First-principles data

At the r2SCAN+D4 level, C$_4$F$_{12}$P$_2$ in #2 (pressure: 1.5 GPa) shows a calculated bandgap energy of 4.13 eV. According to vdW-DF3-opt1, HfSeH2 in R3m (-1.5% biaxial strain in the (0001) plane) has a strain energy per atom of 5.429 meV/atom and a mean in-plane stress σ$_∥$ (positive = tensile) of -4.796 GPa. According to r2SCAN+SOC, Cu$_2$Al$_3$ in #164 has a volume of 14.5 Å³ per atom. Measurements on YTaO4 (C2/c) find an optical gap of 5.0 eV (single crystal, absorption edge from Tauc plots of polarized transmittance). At the HSEsol level, YTaO$_4$ in #36 shows a calculated direct band gap of 5.425 eV and a harmonic mean of the directional hole effective masses of 1.946 m_e. Experiment gives CrCl3 (R-3) an ordered moment of 2.86 μB (for Cr, at 5.5 K, by neutron diffraction, on a single crystal). At the GGA-PBEsol level, CrCl$_3$ in #167 (constrained to the MoCl$_3$ lattice) shows a maximum site-projected spin moment of 2.676 μB. At the r2SCAN+D3(BJ)-ATM level, Na$_2$ZrCl$_6$ in #87 shows a volume of 26.4 Å³ per atom. According to HISS, layered LiNbO$_2$ (biaxially strained by -1% in the (10-10) plane) has a calculated bandgap energy of 2.65 eV. According to GGA-PBEsol, La$_2$C in #123 has a density of states within about 0.2 eV of the Fermi energy of 0.847 states/eV per atom, an average Fermi velocity of 3.732 10⁵ m/s, a shear modulus (VRH average) of 32.70 GPa, a Young's modulus (Voigt–Reuss–Hill average) of 83.80 GPa, a second-order elastic constant C$_{11}$ of 116.2 GPa and a second-order elastic constant C$_{12}$ of 35.31 GPa. At the r²SCAN level, ScTiZr$_6$Cu$_4$ in #107 (biaxially strained by -2.4% in the (001) plane) shows a lattice constant a of 4.375 angstrom, a c lattice constant of 23.00 angstrom, a density of 6.745 g/cm^3, an avg. NN distance r$_{NN}$ of 2.801 angstrom, a shortest Sc nearest-neighbour distance of 2.689 angstrom and a d$_{max}$ from Sc to its first coordination shell of 2.689 angstrom. According to DD-RSH-CAM, Cd3PbTe4 in Pmm2 (on the lattice of Cd3HgTe4) has a calculated direct band gap of 2.482 eV. According to r²SCAN, δ-AuSn in #194 has a (ρλ)_ab of 10.53 10⁻¹⁶ Ω m² and a ρλ figure of merit for c-axis transport of 12.09 10⁻¹⁶ Ω m². According to vdW-DF2, Rb$_2$YScSe$_2$S$_2$ in #10 has a volume of 29.3 Å³ per atom.